Calculated properties

We ran revPBE+D3 on Ba1 O11 V6 (#194) and found that its spin moment of V is 1.30 μB.
We ran AM05 on Mo1 O5 V1 (#85) and found that its spin moment of V is 0.40 μB. As measured, Mo1 O5 V1 (P4/n) has an ordered moment of 0.41 μB (for V, 2 K, neutron powder diffraction).
When Ge1 Ru2 V1 (#225) is calculated with r²SCAN+rVV10, the spin moment of V is 1.03 μB.
We ran optB86b-vdW on Magnéli phase V5O9 (P-1) and found that its spin moment of V is 1.21 μB.
When lacunar spinel AlV4S8 (#216) is calculated with PBE, the spin moment of V is 1.06 μB.
We ran LAK on O18 Se5 Sr2 V3 (#62) and found that its spin moment of V is 0.73 μB.
When calcite-type VBO3 (lattice parameters and atomic positions from r2SCAN+U) is calculated with r²SCAN with its own U and V, the spin moment of V is 1.62 μB.
We ran r²SCAN+U on layered LiVO2 and found that its spin moment of V is 1.48 μB.
When A15 V3Ga (Pm-3n) is calculated with RPBE, the spin moment of V is 0.26 μB.
We ran rev-vdW-DF2 on A15 V3Ge (Pm-3n) and found that its spin moment of V is 0.00 μB.
We ran PBEsol on D022 VPt3 (I4/mmm) and found that its spin moment of V is 0.63 μB and its spin moment of Pt is 0.03 μB. When VPt3 (phase not stated) is measured, the ordered moment is 1 μB (for V, 1.7 K, atomically ordered).
We ran revPBE on I5 La1 O16 V1 (#14) and found that its spin moment of V is 0.66 μB.
We ran r²SCAN+D4 on C15 ZrV2 and found that its spin moment of V is 1.15 μB.
When O7 V4 (#2) (lattice parameters and atomic positions from r2SCAN+U) is calculated with r²SCAN with its own U and V, the spin moment of V is 1.52 μB.
When NaVSi2O6 pyroxene is calculated with PBE+U, the spin moment of V is 1.52 μB.
We ran LAK on cubic GaV4Se8 and found that its spin moment of V is 1.34 μB.